DFT results

With SevenNet-0 (machine-learned potential), we obtain for Cu6GeSn (#25) (+2% uniaxial strain parallel to [001]) a volume per atom of 14 Å^3/atom.
With SevenNet-l3i5 (machine-learned potential), we obtain for MgSe2Zn (#156) a volume per atom of 25 Å^3/atom.
Calculations on MgSiAs2 (Pna21) with PET-MAD-S 1.6 (machine-learned potential) yield a volume per atom of 24 Å^3/atom.
With SevenNet-0 (machine-learned potential), we obtain for AlAsIn2N2 (#156) a volume per atom of 17 Å^3/atom.
Calculations on Ca2H2ClBr (P4mm) (-2% biaxial strain in the (001) plane) with PBE+D3(BJ) yield a volume per atom of 17 Å^3/atom.
With DFT (PBEsol), we obtain for Cd2SSe (#160) a volume per atom of 26 Å^3/atom.
With DFT (PBEsol), we obtain for Mn2Nb2ScTa (#44) (15 GPa) a volume per atom of 15 Å^3/atom.
With MACE-MPA-0 (machine-learned potential), we obtain for B2 CuTi (#221) (optimized from the CsCl prototype) a volume per atom of 15 Å^3/atom. As measured, CuTi (P4/mmm) has a volume of 14.08 Å³/atom (diffraction).